crystal & symmetry & system & method & remark & theoretical bandgap energy [eV] & experimental value \\
\hline
lanthanum vanadium trioxide & Pnma & collinear AFM, moments changing sign from one (010) plane to the next & GGA-PBE & - & 0.00 & LaVO3 (Pnma): optical gap = 1.0 eV (indirect absorption edge, approximate) \\
GeSi$_{2}$O$_{6}$ & C2 & - & GGA-PBE & - & 4.80 & - \\
2H-carborundum & P6$_{3}$mc & biaxial ε$_{∥}$ = +0.8%, (10$\bar{1}$0) plane & GFN1-xTB (tight binding) & - & 2.64 & unstrained SiC (2H, P63mc): band gap = 3.2 eV \\
LaIr3 & R-3m & at 16 GPa & LAK & - & 0.00 & LaIr3 (R-3m) at ambient pressure: band gap = 0 eV (a metal, no gap) \\
Pt2Si & P-62m & +2.4% biaxial strain in the (0001) plane, other dimensions held & PW91 & - & 0.00 & - \\
zinc-blende Si$_{0.5}$Ge$_{0.5}$ & - & - & r²SCAN & - & 0.77 & Si0.5Ge0.5 (alloy, amorphous): optical gap = 1.43 eV (film, hydrogenated a-Si,Ge:H, about 50 at.% Ge, magnetron sputtered, Tauc plot) \\
cubic double perovskite ScPb$_{2}$TaO$_{6}$ & - & - & RPBE & - & 2.60 & - \\
CSi$_{2}$O$_{6}$ & C2 & - & GW (G0W0 from PBE) & - & 9.28 & - \\
wurtzite indium monoarsenide & - & - & B3PW91 & doubtful: the run may have ended in a false, metastable or unconverged electronic or spin state & 0.40 & InAs (wurtzite, P63mc): band gap = 0.48 eV (nanostructure, 10 K, polarized photocurrent spectroscopy) \\
SrCaHf$_{2}$O$_{6}$ & I$\bar{4}$2m & - & DFT-LDA & - & 4.13 & - \\
cubic perovskite potassium trifluoromagnesate & Pm$\bar{3}$m & biaxial ε$_{∥}$ = +1%, (110) plane & GW (G0W0 from PBE) & - & 10.98 & - \\
CuInOS & Pmm2 & using the NaInOS cell parameters & GGA-PBE & - & 0.00 & - \\
Sn2SeS3 & - & sheet, +1.5% biaxial strain in its plane & revPBE & - & 1.34 & - \\
ordered In$_{0.5}$Ga$_{0.5}$Sb & P3m1 & biaxial ε$_{∥}$ = -2%, (0001) plane & r2SCAN+rVV10 & - & 0.00 & unstrained In0.5Ga0.5Sb (alloy, F-43m): band gap = 0.34 eV \\
MgZn$_{2}$O$_{3}$ & R3 & at 5 GPa & HSE06@PBE & - & 3.43 & MgZn2O3 (alloy, P63mc): band gap = 3.99 eV (film, optical transmission) \\
Ga$_{2}$AlN$_{3}$ & P3m1 & P3m1 ordering, 17% unlike pairs & HSE & - & 3.70 & Ga2AlN3 (alloy, P63mc): band gap = 4.09 eV (film, photoluminescence peak) \\